Simulation summary

## BaPtZnIn2 [P4/nmm]
r2SCAN results
average volume per atom: 25.1 Å3/atom

## Rh$_{2}$SnAs [P2$_{1}$/m, monoclinic]
r2SCAN results
average volume per atom: 17.1 Å3/atom

## C18H30CdN4O6S2 [P-1]
r2SCAN+rVV10 results
average volume per atom: 8.8 Å3/atom

## La$_{6}$Mg$_{2}$ON [Fm$\bar{3}$m, cubic]
r2SCAN+rVV10 results
average volume per atom: 27.0 Å3/atom

## CrPaO$_{4}$ [Pbcn, orthorhombic]
r2SCAN+U results
average volume per atom: 12.5 Å3/atom

## Pd$_{8}$SnBi$_{2}$ [Immm, orthorhombic]
r2SCAN results
average volume per atom: 17.7 Å3/atom

## CoSeCl [P3m1, trigonal]
r2SCAN+rVV10 results
average volume per atom: 18.9 Å3/atom

## BaMn$_{2}$N$_{3}$ [Cmcm, orthorhombic]
r2SCAN results
average volume per atom: 15.6 Å3/atom

## Y$_{5}$ScAl$_{3}$ [P$\bar{6}$2m, hexagonal]
r2SCAN results
average volume per atom: 25.8 Å3/atom

## SrZnSn [P6$_{3}$/mmc, hexagonal]
r2SCAN results
average volume per atom: 28.4 Å3/atom

## Ag3Bi3InS8 [R-3m]
r2SCAN results
average volume per atom: 22.7 Å3/atom

## Au$_{7}$Zn$_{3}$Ga [C2/m, monoclinic]
r2SCAN results
average volume per atom: 17.5 Å3/atom

## La$_{3}$Ni$_{4}$Al$_{2}$ [C2/m, monoclinic]
r2SCAN results
average volume per atom: 19.9 Å3/atom

## AlPO$_{4}$ [P$\bar{1}$, triclinic]
r2SCAN results
average volume per atom: 20.4 Å3/atom
observed: AlPO4 (P3121): volume = 12.86 Å³/atom (diffraction)

## Ni2RhSe6 [C2/m]
r2SCAN+rVV10 results
average volume per atom: 18.5 Å3/atom

## HfTaCo$_{4}$ [F$\bar{4}$3m, cubic]
r2SCAN results
average volume per atom: 13.2 Å3/atom

## ZrNiGa$_{2}$ [I4mm, tetragonal]
r2SCAN results
average volume per atom: 15.3 Å3/atom

## Sc$_{6}$Co$_{2}$Sn [Immm, orthorhombic]
r2SCAN results
average volume per atom: 20.2 Å3/atom

## Sr$_{2}$YIn$_{3}$ [Cmmm, orthorhombic]
r2SCAN results
average volume per atom: 30.8 Å3/atom

## Na4BrCl3 [Pm-3m]
r2SCAN results
average volume per atom: 23.2 Å3/atom

## Rh3Pt12Zn [P4/mmm]
r2SCAN results
average volume per atom: 14.9 Å3/atom

## HfNiGe2 [P4/nmm]
r2SCAN results
average volume per atom: 15.8 Å3/atom

## MnInF$_{3}$ [Ama2, orthorhombic]
r2SCAN+U results
average volume per atom: 18.6 Å3/atom

## Li3ErY2Te6 [C2/m]
r2SCAN+rVV10 results
average volume per atom: 28.2 Å3/atom